Calculated properties

compound & space group & system & theory & remark & result & expt. \\
\hline
beta-GaS & P63/mmc & Pb substituting for Ga, under +1% of biaxial strain in the (0001) plane, 1 in 16 & PBE+D3 & - & calculated gap between filled and empty levels 0.000 eV & - \\
Ag2InGaTe4 & I-4 & - & WC & - & bulk modulus 48 GPa & - \\
GaAs & - & (110) facet, d$_{slab}$ = 12.2 Å & SCAN & - & calculated smallest direct gap 1.005 eV & bulk GaAs (ZnS type, F-43m): band gap 1.35 eV (298 K) \\
Sr$_2$Ag$_2$AsPb & P$\bar{6}$m2 & (11$\bar{2}$0) facet, d$_{slab}$ = 7.1 Å & MACE-MPA-0 (machine-learned potential) & - & surface energy 0.61 J/m² & - \\
SnGeTe$_2$ & Cm & (010) facet, d$_{slab}$ = 8.6 Å & HSE06@PBE & - & electron affinity 3.80 eV & - \\
NbPt$_2$Al$_3$ & Pmc2$_1$ & (110) facet, d$_{slab}$ = 11.2 Å & PBE & - & surface energy 1.76 J/m² & - \\
defect chalcopyrite ZnGa$_2$S$_4$ & - & S-site N, 1 in every 20 substituted & PBEsol & - & substitution energy 2.64 eV & - \\
SnPt3S2Se6 & P3m1 & neutral Se vacancy (site 5 of 6), 36-atom cell, from the pure elements & PET-OMat-S (machine-learned potential) & doubtful: it includes the strain energy of another functional's geometry & defect formation energy 1.54 eV & - \\
In$_4$BrClI$_2$ & Cm & - & PBEsol & - & volume 32.1 Å³ per atom & - \\
Rh$_2$Al$_9$ & P2$_1$/c & (001) facet, d$_{slab}$ = 8.6 Å & PBEsol & - & mean distance to the nearest neighbour 2.472 Å; distance between the film's outermost nuclei 8.100 Å; shortest distance between two atoms 2.412 Å & - \\
TaW3Si8 & P4/mmm & neutral C interstitial, 24-atom cell & r²SCAN & - & largest shift of a host atom 0.244 Å & - \\
NiCuZn$_2$ & Pmmm & (110) facet, d$_{slab}$ = 8.3 Å & r²SCAN & doubtful: it includes the strain energy of another functional's geometry & surface energy 1.39 J/m² & - \\
Mg$_3$P$_2$ & Pn$\bar{3}$m & (111) facet, d$_{slab}$ = 13.9 Å & PBE & - & ionization potential 4.35 eV & - \\
3C-SiC & - & - & MACE-MPA-0+D3(BJ) (machine-learned potential) & - & longitudinal speed of sound in a polycrystal 11.64 km/s; transverse speed of sound in a polycrystal 7.066 km/s; elastic Debye temperature 1067 K & longitudinal speed of sound 11.2 km/s (cubic), Debye temperature 1200 K (3C); SiC (phase not stated): transverse speed of sound 7.6 km/s (macroscopically isotropic) \\
Ru$_2$Cl$_3$Br$_3$ & Pm & neutral antisite Br on the Cl sublattice (site 5 of 6), pure-element reservoirs, 32-atom supercell & PET-MAD-S 1.6 (machine-learned potential) & doubtful: it includes the strain energy of another functional's geometry & defect formation energy 0.29 eV & - \\
HfGeN$_2$O & Cc & - & PBE & - & volume 17.5 Å³ per atom & - \\
Hf2TiCN2 & Imm2 & (010) surface, 4.5 Å film & r²SCAN & - & surface energy 1.78 J/m² & - \\
VCrB$_4$ & Immm & - & PBEsol & - & density 5.395 g/cm³; mean distance to the nearest neighbour 1.896 Å; lattice constant a 2.977 Å; lattice constant b 5.140 Å; lattice constant c 5.881 Å; mean distance from V to its 12 nearest neighbours 2.259 Å & - \\
ZrTiSe$_2$S$_2$ & Cmmm & - & PBE & - & calculated band gap 0.00 eV & - \\
wurtzite AlAs & P63mc & Ge substituting for Al, 5.56% Ge & PBE & doubtful & net spin moment of the cell 0.001 μB; largest spin moment on one atom 0.000 μB & - \\
Ti$_2$ZrCN$_2$ & I4mm & neutral antisite N on the C sublattice, 30-atom supercell & PBEsol & - & density of states within about 0.4 eV of the Fermi level 0.329 states/eV per atom & - \\
Hf$_3$CN$_2$ & P$\bar{3}$m1 & - & PBE & doubtful: it includes the strain energy of another functional's geometry & energy of formation -1.64 eV per atom & - \\
NbMo2TiN4 & P2/m & - & rev-vdW-DF2 & - & density of states within about 0.4 eV of the Fermi level 0.334 states/eV per atom & - \\
ZrPtSi & F$\bar{4}$3m & (110) facet, d$_{slab}$ = 10.7 Å & HSE06@PBE & doubtful: the step to a band edge, which was taken from another method's bands, may not hold here & ionization potential 3.89 eV & - \\
W$_2$MoS$_3$Se$_3$ & - & two-dimensional crystal & HSE06 & doubtful & electron affinity 3.55 eV & - \\
Cu & Fm-3m & neutral N interstitial, 27-atom cell & PBE & - & largest shift of a host atom 0.111 Å & - \\
Sn$_2$Si$_3$ & R3m & Si-site P (site 4 of 6), 5.56% P-doped & PBEsol & - & lattice constant a 4.129 Å; lattice constant c 51.12 Å; mean distance from the doped site to its 4 nearest neighbours 2.509 Å; change in volume per atom -0.340 % & - \\
Sc$_2$TiSiO$_7$ & Cm & - & SevenNet-0+D3(BJ) (machine-learned potential) & - & volume 12.3 Å³ per atom & - \\
tungstenite (WS$_2$) & P6$_3$/mmc & - & rev-vdW-DF2 & - & volume 18.0 Å³ per atom & volume 17.68 Å³/atom (diffraction) \\
kalininite (ZnCr$_2$S$_4$) & - & - & r2SCAN+rVV10 & - & net moment 0.86 μB per atom & saturation moment per atom 0.8571 μB (single crystal, in a saturating field, 1.5 K, pulsed-field magnetisation) \\
TaNb$_3$C$_2$N$_2$ & Pm & - & PBEsol & - & energy of formation -0.84 eV per atom & - \\
ZrTa$_2$Nb$_3$N$_6$ & Amm2 & - & PBEsol & - & energy of formation -1.65 eV per atom & - \\